{"formula": "HgZn3Se2Te2", "sg": "Pmm2", "xc": "Stillinger-Weber (force field)", "lowest optical phonon frequency at Γ (imaginary shown as negative) [1/cm]": 51.70}
{"formula": "GaAlAs2", "sg": "Pmc21", "xc": "rSCAN", "remark": "doubtful: the cell isn't fully relaxed", "calculated min. direct gap [eV]": 1.438}
{"formula": "tetragonal CsNa₂CuS₂ (cesium sodium copper sulfide)", "sg": "P4mm, no. 99", "xc": "PBEsol", "effective mass of electrons [m_e]": 0.21}
{"formula": "trigonal Sn₃SSe₅", "sg": "P3m1, no. 156", "case": "-1.5% uniaxial deformation along [0001]", "xc": "PBE+D3(BJ)", "unit-cell edge length a [Å]": 3.814, "length of lattice vector c [Å]": 17.63, "density [g/cm3]": 5.854, "mean NN distance [Å]": 2.698, "minimum distance from Se to its nearest neighbors [Å]": 2.714, "distance from selenium to the furthest atom in its first coordination sphere [Å]": 2.721}
{"formula": "monoclinic IrV₃O₈ (iridium vanadium oxide)", "sg": "C2/m, no. 12", "xc": "MS2", "magnetic moment [μB/atom]": 0.17}
{"formula": "SiGe5N8", "sg": "Pm", "case": "+3% biaxial strain in the (001) plane", "xc": "PET-OMAD-S (machine-learned potential)", "strain-induced change in total energy [meV per atom]": 22.76, "mean in-plane normal stress in the tension-positive convention [GPa]": 9.758}
{"formula": "orthorhombic ordered Hf₀.₂₅Ti₀.₇₅Se₂", "sg": "Cmmm, no. 65", "xc": "MACE-MPA-0 (machine-learned potential)", "average volume per atom [Å³/atom]": 21.2}
{"formula": "cubic CsBr (cesium bromide)", "sg": "Pm-3m, no. 221", "case": "in the CsI lattice", "xc": "GW (G0W0@PBE)", "calculated band gap [eV]": 6.11, "observed": "unstrained CsBr (CsCl type, Pm-3m): band gap = 7.3 eV (mostly low-temperature values)"}
{"formula": "trigonal CrWS₂Se₂", "sg": "P3m1, no. 156", "case": "-1% isotropic strain within the (0001) plane", "xc": "PBE+D3(BJ)", "lowest optical phonon frequency at Γ (imaginary shown as negative) [1/cm]": 32.11}
{"formula": "trigonal ordered Cd₀.₅Zn₀.₅Te", "sg": "P3m1, no. 156", "xc": "r2SCAN", "effective mass of electrons [m_e]": 0.11}
{"formula": "rhombohedral KSbS₂", "sg": "R-3m, no. 166", "xc": "MACE-MPA-0+D3(BJ) (machine-learned potential)", "remark": "without LO-TO splitting", "top zone-centre optical mode [1/cm]": 234}
{"formula": "trigonal Mg₂CdZnO₄ (magnesium cadmium zinc oxide)", "sg": "P3m1, no. 156", "case": "P3m1 site ordering, fraction of unlike pairs = 10%", "xc": "PBEsol", "E_f [eV per atom]": -1.95}
{"formula": "alpha-PbO2-type SnO2", "sg": "Pbcn", "case": "-2.25% uniaxial strain along [100], other dimensions held", "xc": "PBEsol", "calculated min. direct gap [eV]": 1.503, "observed": "SnO2 (Pbcn): band gap = 3.74 eV (film, optical transmission)"}
{"formula": "Ga3NAs2", "sg": "P3m1", "xc": "PET-MAD-S 1.6 (machine-learned potential)", "elastic stiffness constant C44 [GPa]": 42.51, "Voigt-Reuss-Hill Poisson ratio ν_VRH": 0.292, "hardness (Vickers, empirical estimate) [GPa]": 6.193, "polycrystalline P-wave velocity [km s⁻¹]": 5.040, "shear sound speed (polycrystalline) [km s⁻¹]": 2.733, "Debye temperature (elastic) [K]": 341.4}
{"formula": "YPb3", "sg": "Pm-3m", "xc": "LDA", "compression modulus [GPa]": 62}
{"formula": "monoclinic ScGa₃O₆ (scandium gallium oxide)", "sg": "Cm, no. 8", "xc": "PBE", "density [g/cm3]": 5.249, "mean NN distance [Å]": 1.935, "unit-cell edge length a [Å]": 11.35, "b-axis length [Å]": 3.107, "length of lattice vector c [Å]": 6.541, "angle β between the conventional lattice vectors a and c [°]": 106.1}
{"formula": "Ge8Se7Te", "sg": "C2/m", "xc": "PBEsol", "E_f [eV per atom]": -0.22}
{"formula": "trigonal ordered MoS₀.₂₅Se₁.₇₅", "sg": "P3m1, no. 156", "xc": "PBE+D3(BJ)", "unit-cell edge length a [Å]": 3.261, "length of lattice vector c [Å]": 25.29, "density [g/cm3]": 6.906, "mean NN distance [Å]": 2.507, "minimum distance from Mo to its nearest neighbors [Å]": 2.416, "distance from molybdenum to the furthest atom in its first coordination sphere [Å]": 2.533}
{"formula": "trigonal TaCr₃CN₃", "sg": "P3m1, no. 156", "case": "+1.6% axial strain along [0001] at fixed cross-section", "xc": "PET-MAD-S 1.6 (machine-learned potential)", "remark": "without LO-TO splitting", "top zone-centre optical mode [1/cm]": 698}
{"formula": "paraguanajuatite (Bi₂Se₃)", "xc": "LDA", "remark": "doubtful: the gap is so narrow that the bands may be crossed or inverted", "calculated band gap [eV]": 0.05, "observed": "band gap = 0.27 eV (tetradymite, 298 K)"}
{"formula": "cubic YAl₃N₄ (yttrium aluminum nitride)", "sg": "P-43m, no. 215", "xc": "PBEsol", "average volume per atom [Å³/atom]": 12.2}
{"formula": "rhombohedral Ti₈C₅ (titanium carbide)", "sg": "R-3m, no. 166", "xc": "WC", "remark": "doubtful: it includes the strain energy of another functional's geometry", "E_f [eV per atom]": -0.84}
{"formula": "Zn3GaAlO6", "sg": "R3m", "xc": "PBE", "effective mass of electrons [m_e]": 0.24}
{"formula": "cotunnite (PbCl2)", "sg": "Pnma", "xc": "PBEsol", "unit-cell edge length a [Å]": 7.539, "b-axis length [Å]": 4.485, "length of lattice vector c [Å]": 9.066, "density [g/cm3]": 6.025, "mean NN distance [Å]": 2.849, "minimum distance from Pb to its nearest neighbors [Å]": 2.831, "observed": "a = 7.605 Å (compiled crystal data, on the paper's own axes), density = 5.85 g/cm³ (293 K)"}
{"formula": "rhombohedral ordered Mg₀.₂Cd₀.₈O", "sg": "R3m, no. 160", "xc": "PBE", "density [g/cm3]": 5.730, "mean NN distance [Å]": 2.154, "unit-cell edge length a [Å]": 3.547, "length of lattice vector c [Å]": 44.21, "average Cd-site bond length (4 nearest neighbors) [Å]": 2.215}
{"formula": "rock salt ScSb", "xc": "revPBE", "compression modulus [GPa]": 63, "observed": "bulk modulus = 58 GPa"}
{"formula": "ScGeSe2I", "sg": "I-4m2", "xc": "HSEsol", "calculated min. direct gap [eV]": 1.267}
{"formula": "cubic Ti", "sg": "Fm-3m, no. 225", "xc": "MEAM (force field)", "average volume per atom [Å³/atom]": 17.7, "observed": "Ti (P63/mmc): volume = 17.66 Å³/atom (diffraction)"}
{"formula": "monoclinic ordered PdGe₀.₂₅Si₀.₇₅", "sg": "Pm, no. 6", "xc": "PBE", "D(E) averaged from about 0.2 eV below to about 0.2 eV above EF [states/eV per atom]": 0.292}
{"formula": "orthorhombic VGeGa", "sg": "Fdd2, no. 43", "case": "in the VGeSi lattice", "xc": "PBEsol", "D(E) averaged from about 0.2 eV below to about 0.2 eV above EF [states/eV per atom]": 0.419}
{"formula": "monoclinic AlBP₂", "sg": "C2/m, no. 12", "case": "at 2 GPa", "xc": "LAK", "D(E) averaged from about 0.2 eV below to about 0.2 eV above EF [states/eV per atom]": 0.222}
{"formula": "TaNb2N3", "sg": "P-6m2", "case": "-1% uniaxial strain along [11-20]", "xc": "PBEsol", "average volume per atom [Å³/atom]": 10.6}